formula	symmetry	case	experiment	theory	remark	highest zone-center phonon frequency [cm⁻¹]
trigonal ordered Cd₀.₅Hg₀.₅S₀.₅Se₀.₅	P3m1, No. 156	-2.4% biaxial strain in the (0001) plane, other dimensions held	-	MACE-MPA-0 (machine-learned potential)	without LO-TO splitting	242
cubic ordered SrTe₀.₇₅S₀.₂₅	Pm-3m, No. 221	-1% uniaxial strain along [001]	-	DFT-PBEsol	without LO-TO splitting	157
rock-salt yttrium arsenide	Fm-3m, No. 225	-	-	MACE-MPA-0 (machine-learned potential)	without LO-TO splitting	165
TiCo8	I4/mmm	-	-	PET-OMat-S (machine-learned potential)	without LO-TO splitting	251
orthorhombic TiMoHf₂O₈	C222, No. 21	-	-	PET-OMat-S (machine-learned potential)	without LO-TO splitting	810
trigonal AgGaO₂ (silver gallium oxide)	P3m1, No. 156	-	AgGaO2 (3-layer polytype, R-3m): highest zone-centre phonon 674 cm⁻¹ (powder, Raman)	MACE-MPA-0 (machine-learned potential)	without LO-TO splitting	559
orthorhombic InFeSi₂	Cmcm, No. 63	-	-	SevenNet-0 (machine-learned potential)	doubtful: it relaxed to a cell whose proportions differ from the given one's by over 8%; without LO-TO splitting	387
trigonal PtNaO₆I	P312, No. 149	-	-	MACE-MPA-0 (machine-learned potential)	without LO-TO splitting	587
orthorhombic V₃C₂	Cmcm, No. 63	-	-	DFT (r2SCAN)	without LO-TO splitting	781
monoclinic ordered PbSr₀.₅Ca₀.₅S₂	P2/m, No. 10	-	-	PET-MAD-S 1.6 (machine-learned potential)	without LO-TO splitting	259
rhombohedral AlIn₆P₇	R3m, No. 160	-	-	PET-OMAD-S (machine-learned potential)	without LO-TO splitting	427
tetragonal RhV₂	I4/mmm, No. 139	-	-	SevenNet-0 (machine-learned potential)	without LO-TO splitting	275
MnPt4Zn	P4/mmm	-	-	DFT-PBEsol	not the ground state; without LO-TO splitting	258
cubic CuIr	Pm-3m, No. 221	-	-	PET-OMat-S (machine-learned potential)	without LO-TO splitting	231
rhombohedral Ti₄Cu₂Co	R-3m, No. 166	-	-	EAM (force field)	doubtful: it relaxed to a cell whose proportions differ from the given one's by over 8%; without LO-TO splitting	295
tetragonal Cu₂AgPTe₄	I-42m, No. 121	-	-	WC	without LO-TO splitting	295